Computed values

compound & symmetry & system & functional & volume per atom [Å3/atom] & observed \\
\hline
TaZrSiGe & Pmmm & under 12 GPa pressure & PET-OMAD-S (machine-learned potential) & 15.8 & - \\
intermetallic FePd$_{2}$PtNi$_{4}$ & P4mm & under uniaxial strain of +0.75% in the [001] direction & GGA-PBE & 12.9 & - \\
Na$_{2}$Li$_{4}$MnO$_{5}$ (sodium lithium manganese oxide) & I4mm & - & PBE+U & 10.9 & - \\
Ag$_{2}$AsO$_{3}$F & C2/c & under uniaxial strain of -4.5% in the [100] direction & SevenNet-0 (machine-learned potential) & 15.3 & - \\
Ga$_{2}$AlInAs$_{2}$Sb$_{2}$ & Pm & - & MACE-MPA-0 (machine-learned potential) & 28.2 & - \\
intermetallic Y$_{3}$Al$_{2}$ & P4$_{2}$/mnm & under uniaxial strain of -1.2% in the [001] direction & GGA-PBE & 25.8 & - \\
intermetallic PdNiIn$_{2}$Sn$_{4}$ & P$\bar{3}$m1 & - & GGA-PBEsol & 22.6 & - \\
ScAlO3 & I4/mcm & at 3 GPa & GGA-PBEsol & 9.2 & ScAlO3 (Pnma) at ambient pressure: volume 9.30 Å³/atom (293 K, diffraction) \\
Ga$_{3}$RuC$_{4}$ (gallium ruthenium carbide) & Immm & - & r²SCAN & 11.7 & - \\
ScAl$_{2}$GaN$_{4}$ (scandium aluminum gallium nitride) & Cm & under 7.5 GPa pressure & PET-OMat-S (machine-learned potential) & 11.4 & - \\
Sn$_{2}$GeSiTe$_{8}$ & Pmmm & - & PET-OMAD-S (machine-learned potential) & 31.9 & - \\
PtNiTe$_{2}$ (platinum nickel telluride) & P$\bar{3}$m1 & under uniaxial strain of +1.5% in the [1$\bar{1}$00] direction & PET-OMat-S (machine-learned potential) & 20.4 & - \\
delta′-NbN & P6$_{3}$/mmc & under uniaxial strain of +3% in the [0001] direction & MACE-MPA-0 (machine-learned potential) & 11.0 & unstrained NbN (P63/mmc): volume 10.55 Å³/atom (diffraction) \\
AsTe & P6$_{3}$/mmc & wurtzite-type initial configuration & GGA-PBE & 32.2 & - \\
Al$_{6}$CuPt$_{2}$NiCo$_{2}$ & Pmm2 & under uniaxial strain of +0.8% in the [001] direction & GGA-PBEsol & 12.8 & - \\
Cs$_{2}$TaNbO$_{6}$ (cesium tantalum niobium oxide) & P4/mmm & - & RPBE & 14.5 & - \\
Pb$_{2}$ZrTiO$_{6}$ (lead zirconium titanium oxide) & P4mm & - & vdW-DF-cx & 13.6 & - \\
wurtzite GaN & P63mc & - & GFN1-xTB (tight binding) & 13.0 & volume 11.52 Å³/atom (diffraction) \\
CaGa$_{2}$SnO$_{6}$ (calcium gallium tin oxide) & R$\bar{3}$ & under 3 GPa pressure & GGA-PBEsol & 12.6 & - \\
C40 CrSi$_{2}$ & - & under uniaxial strain of +3% in the [0001] direction & r²SCAN & 11.8 & unstrained CrSi2 (P6422): volume 12.02 Å³/atom (diffraction) \\
LiZr4N4Cl4 & R-3m & -1.5% biaxial strain in the (0001) plane & PBE+D3(BJ) & 16.2 & - \\
SnSi$_{7}$ (tin silicide) & P2$_{1}$/m & under uniaxial strain of -0.8% in the [001] direction & MACE-MPA-0 (machine-learned potential) & 22.0 & - \\
Ga$_{6}$AsSb$_{5}$ & Cm & - & GGA-PBE & 28.9 & - \\
In$_{2}$GaAlAs$_{4}$ (indium gallium aluminum arsenide) & P$\bar{4}$m2 & - & SCAN & 25.3 & - \\